Simulation summary

PBE+D3(BJ) gives a Sb-on-Se substitution in ordered InTe0.5Se0.5 (R3m) (1/7 substitution) a unit cell dimension a of 4.218 Å, a unit-cell parameter c of 25.34 Å, an average bond length at the dopant site (3 nearest neighbors) of 2.824 Å and a volume change per atom of 0.647 %.

DFT (PBE) gives ordered NbAs0.5P0.5 (Pc) an atomic volume of 16.8 Å³ per atom.

Experimentally, Ge0.8Si0.2 (hexagonal (lonsdaleite, 2H) random alloy, P63/mmc) has a band gap of 0.57 eV (nanostructure, 4 K, photoluminescence). DFT (PBE) gives ordered Ge0.8Si0.2 (C2/m) a computed E_g^dir of 0.267 eV.

Experimentally, Co0.5Mn0.5Fe2O4 (Fd-3m) has a saturation moment per atom of 0.53 μB (nanostructure, 4.2 K, VSM to 12 T). DFT (PBE) predicts that MnCoFe4O8 (F-43m) has a magnetization M of 0.86 μ_B/atom.

r2SCAN meta-GGA predicts that a 2D form of WSeTe (remark: doubtful) has a conduction band minimum below the vacuum level of 3.32 eV.

DFT (PBEsol) gives a neutral N vacancy in CrN (I4/mmm) (32-atom cell, Cr-rich) a formation energy of 0.11 eV.

MEAM (force field) gives MnFe6 (C2/m) an atomic volume of 11.9 Å³ per atom.

r2SCAN meta-GGA gives the (10-10) surface of 1T-LiTiS2 (P-3m1) (14.7 Å film) a workfunction of 4.62 eV.

DFT (PBE) predicts that the (001) surface of InCl (Cmcm) (11.2 Å film) has a computed E_g^dir of 1.919 eV.

PET-MAD-S 1.6 (machine-learned potential) gives neutral As on the In site in CuPt-type In0.5Ga0.5As (pure-element reservoirs, 28-atom supercell) a formation energy of 1.67 eV.

HSE06 hybrid DFT gives a neutral Cd vacancy (site 6 of 6) in Cd6SSe4Te (P3m1) (36-atom cell) (remark: doubtful: the moment doesn't fit the electron count, so bands are partly filled on this k-mesh) a computed maximum bandgap in the neighbourhood of the Fermi energy of 1.151 eV, a computed ε(lowest unoccupied) − ε(highest occupied) of 0.000 eV, a total magnetization of the cell of 1 Bohr magnetons and a maximum local spin moment of 0.230 Bohr magnetons.

r2SCAN meta-GGA predicts that an As-on-Se substitution (site 4 of 4) in TiPt2S2Se4 (P3m1) (x_As = 25%) has a density of electronic states g(E) within roughly 0.4 eV on either side of the Fermi level of 0.391 states/eV per atom.

DFT (PBE) gives an In-on-Si substitution (next to 5 Ge, 1 Mo and 4 W) in ordered Mo0.25W0.75GeSi (I4mm) (x_In = 25%) a density of electronic states g(E) within roughly 0.4 eV on either side of the Fermi level of 0.281 states/eV per atom.

PBE+D3(BJ) predicts that a Li2SiO3(1 1 0) slab (Cmc21) (9.2 Å thin film) has a conduction band minimum below the vacuum level of 2.41 eV.

MACE-MPA-0 (machine-learned potential) predicts that Co6PdPtSi8 (R3) has an E_form of -0.52 eV/atom.

DFT (PBE) gives In2Ga4PSb5 (Pm) a density of electronic states g(E) within roughly 0.4 eV on either side of the Fermi level of 0.083 states/eV per atom.

DFT (PBEsol) predicts that a Zn-on-Al substitution in 211 MAX phase V2AlC (x_Zn = 25%) has a density of electronic states g(E) within roughly 0.4 eV on either side of the Fermi level of 0.559 states/eV per atom.

PBE+D3(BJ) predicts that a sheet of GaTe (R3m) (2 layers) (remark: doubtful) has a conduction band minimum below the vacuum level of 4.00 eV.

RPBE predicts that neutral Zr on the Si site (site 1 of 2) in ordered Hf0.5Zr0.5SiO4 (I-4m2) (pure-element reservoirs, 36-atom supercell) (remark: doubtful: it includes the strain energy of another functional's geometry) has a formation energy of 1.25 eV.

DFT (PBE) gives a Ru-on-Ga substitution (site 2 of 4) in ordered In0.375Ga0.5Al0.125P (Pm) (1/8 substitution) a unit cell dimension a of 6.961 Å, a b-axis lattice constant of 4.008 Å, a unit-cell parameter c of 13.21 Å, an average bond length at the dopant site (4 nearest neighbors) of 2.292 Å and a volume change per atom of -0.685 %.

PBE+D3(BJ) predicts that a neutral Li interstitial in 2H-MoSe2 (P63/mmc) (24-atom cell, Mo-rich) has a formation energy of -0.40 eV.

PET-OMAD-S (machine-learned potential) predicts that Ru3Ir (Imm2) has an E_form of -0.03 eV/atom.

r2SCAN meta-GGA predicts that Sr2TiSnO6 (P4/mmm) has a unit cell dimension a of 5.638 Å, a unit-cell parameter c of 4.002 Å, a density of 5.714 g cm⁻³, a mean nearest-neighbour (NN) spacing of 2.138 Å and an average nearest-neighbor distance around Sr (CN = 12) of 2.823 Å.

In the lab, bulk TiO2 (anatase, I41/amd) shows a smallest direct gap of 3.5 eV. HSE06 hybrid DFT gives a TiO2(0 0 1) slab (Pnma) (18.0 Å thin film) a computed E_g^dir of 4.348 eV.

DFT (PBEsol) predicts that a neutral Hf vacancy in anatase HfO2 (I41/amd) (30-atom cell, O-rich) (remark: doubtful: it includes the strain energy of another functional's geometry) has a formation energy of 7.00 eV.

Experimentally, MgSiO3 (enstatite, orthorhombic pyroxene) has a shear modulus of 75.7 GPa (298 K, isotropic average). Experimentally, MgSiO3 (phase not stated) has a Young's modulus of 90 GPa (ceramic). SevenNet-l3i5 (machine-learned potential) predicts that MgSiO3 (Imm2) has a Voigt–Reuss–Hill shear modulus of 84.57 GPa and a Hill-averaged Young's modulus of 214.9 GPa.

DFT (PBE) predicts that N substituting for O (site 1 of 8) in MgZnO2 (Cm) (1 in 16) has a substitution energy E_sub of 5.61 eV.

DFT (PBE) gives a Ta-on-Ti substitution in SrPbTi2O6 (P4mm) (x_Ta = 25%) (remark: doubtful) a volume change per atom of -1.148 %.

DFT (PBE) predicts that a (100)-cut slab of RbGaF4 (thickness: approx. 7 Å, indexing: ordered cell, substitution: Cl for outermost F) has a computed band gap of 5.21 eV.

DFT (PBE) gives Pb4SO3 (Pm) (remark: doubtful: it includes the strain energy of another functional's geometry) a mixing energy relative to PbO and PbS in the Pbcm structure of 153.5 meV per atom.

r²SCAN+D3(BJ)-ATM gives Zn3S2Se (Cm) an E_form of -0.96 eV/atom.

r2SCAN meta-GGA predicts that a Rh-on-Ir substitution in TiIrO4 (Cmmm) (1/4 substitution) has a density of electronic states g(E) within roughly 0.4 eV on either side of the Fermi level of 0.350 states/eV per atom.